crystal, space group, experiment, functional, result
AgAlOSe, R3m, -, SevenNet-0 (machine-learned potential), shear modulus (Hill average) 16.69 GPa; Young's modulus (Hill average) 45.39 GPa; elastic constant C11 159.6 GPa; elastic constant C12 99.07 GPa; elastic constant C13 13.44 GPa; elastic constant C33 47.01 GPa
NbLaC2, "P4/mmm, tetragonal", -, MACE-MPA-0 (machine-learned potential), shear modulus (Hill average) 90.87 GPa; Young's modulus (Hill average) 232.2 GPa; elastic constant C11 284.8 GPa; elastic constant C12 128.7 GPa; elastic constant C13 94.34 GPa; elastic constant C33 364.3 GPa
GaSc4N5, "R-3m, rhombohedral", -, PET-OMAD-S (machine-learned potential), shear modulus (Hill average) 119.9 GPa; Young's modulus (Hill average) 298.1 GPa; elastic constant C11 390.7 GPa; elastic constant C12 105.6 GPa; elastic constant C13 86.15 GPa; elastic constant C33 401.5 GPa
AlLuSe3, "C2/m, monoclinic", -, MACE-MPA-0 (machine-learned potential), shear modulus (Hill average) 13.28 GPa; Young's modulus (Hill average) 36.50 GPa; Poisson's ratio (Hill average) 0.374; longitudinal speed of sound in a polycrystal 3.312 km/s; transverse speed of sound in a polycrystal 1.485 km/s; elastic Debye temperature 172.4 K
zinc-blende aluminum antimonide, -, "shear modulus 31.9 GPa, Young's modulus 79.4 GPa (zincblende, isotropic polycrystal average), C11 87.7 GPa (single crystal, 300 K), C12 43 GPa, C44 41.55 GPa (sphalerite, 300 K, ultrasonic wave propagation), Poisson's ratio 0.33 (zincblende)", PET-MAD-S 1.6+D3(BJ) (machine-learned potential), shear modulus (Hill average) 26.25 GPa; Young's modulus (Hill average) 67.44 GPa; elastic constant C11 74.95 GPa; elastic constant C12 40.83 GPa; elastic constant C44 35.04 GPa; Poisson's ratio (Hill average) 0.285
TiBiO3, "R3m, rhombohedral", -, MACE-MPA-0 (machine-learned potential), shear modulus (Hill average) 47.22 GPa; Young's modulus (Hill average) 123.5 GPa; elastic constant C11 179.7 GPa; elastic constant C12 78.82 GPa; elastic constant C13 74.23 GPa; elastic constant C33 156.1 GPa
Nb3TaN4, "Pmm2, orthorhombic", -, PBE, shear modulus (Hill average) 237.6 GPa; Young's modulus (Hill average) 571.0 GPa; Poisson's ratio (Hill average) 0.202; longitudinal speed of sound in a polycrystal 8.062 km/s; transverse speed of sound in a polycrystal 4.928 km/s
Cd6SSe5, "P3m1, trigonal", -, PBEsol, shear modulus (Hill average) 15.28 GPa; Young's modulus (Hill average) 41.83 GPa; elastic constant C11 74.58 GPa; elastic constant C12 45.29 GPa; elastic constant C13 38.60 GPa